According to DFT-PBEsol, Ba2ScAs2 (space group Ibam, #72) has a volume per atom of 31 Å3/atom.

According to DFT-r2SCAN, ordered Hf0.75Zr0.25N (space group Pm-3m, #221) has a volume per atom of 12 Å3/atom.

According to DFT-r2SCAN, Tb2RhAl3 (space group R-3m, #166) has a volume per atom of 19 Å3/atom.

At the DFT-r2SCAN level, Sc2Zr3C4 (space group C2/m) shows a volume per atom of 15 Å3/atom.

According to DFT-HSE06, Ba5Nb2O9(O2) (space group C2/c) has a volume per atom of 16 Å3/atom.

According to r2SCAN+rVV10, inverse perovskite La3SnN has a volume per atom of 26 Å3/atom.

At the DFT-r2SCAN level, YPdPt4Al2 (space group I4/mmm, #139) shows a volume per atom of 16 Å3/atom.

At the r2SCAN+rVV10 level, defect chalcopyrite cadmium gallium telluride shows a volume per atom of 32 Å3/atom. Measurements on it find a volume of 31.32 Å³/atom (diffraction).

At the DFT-r2SCAN level, Li2Y4InGe4 (space group C2/m) shows a volume per atom of 21 Å3/atom.

At the r2SCAN+rVV10 level, LuBiTe3 (space group R3m) shows a volume per atom of 34 Å3/atom.

At the DFT-HSE06 level, ZnAlAsSe (space group R3m) shows a volume per atom of 23 Å3/atom.

According to HSEsol, Tl2SeBr4Cl2 (space group I4/mmm) has a volume per atom of 29 Å3/atom.

At the DFT-r2SCAN level, YZr2Sn (space group Fm-3m, #225) shows a volume per atom of 23 Å3/atom.

According to r2SCAN+rVV10, PdTeBr2 (space group P-1, #2) has a volume per atom of 27 Å3/atom.

At the DFT-r2SCAN level, α-nickel molybdate (space group C2/m, #12) shows a volume per atom of 12 Å3/atom.

According to r2SCANh, Mo2As2O9 (space group Pbcn, #60) has a volume per atom of 14 Å3/atom.

At the r2SCAN+U level, GaTaO4 (gallium tantalate) (space group I41md, #109) shows a volume per atom of 11 Å3/atom.

According to DFT-r2SCAN, LaCoNiAs2 (space group I-4m2, #119) has a volume per atom of 18 Å3/atom.

According to DFT-r2SCAN, Ca2Pt6Si (space group C2/m, #12) has a volume per atom of 18 Å3/atom.

At the DFT-r2SCAN level, RbAu3Ga2 (space group Pnma) shows a volume per atom of 22 Å3/atom. In the lab, it shows a volume of 21.82 Å³/atom (293 K, diffraction).

According to DFT-r2SCAN, Ca5Ni2P (space group I4/mcm, #140) has a volume per atom of 24 Å3/atom.

According to DFT-HSE06, dolomite-type BaTi(BO3)2 (space group R-3) has a volume per atom of 12 Å3/atom. In the lab, BaTi(BO3)2 (R-3) shows a volume of 11.92 Å³/atom (diffraction).

At the DFT-r2SCAN level, ordered Ga0.75Al0.25N (space group P3m1, #156) shows a volume per atom of 11 Å3/atom.

According to DFT-r2SCAN, CaAu4Cd2 (space group I4/mmm) has a volume per atom of 20 Å3/atom.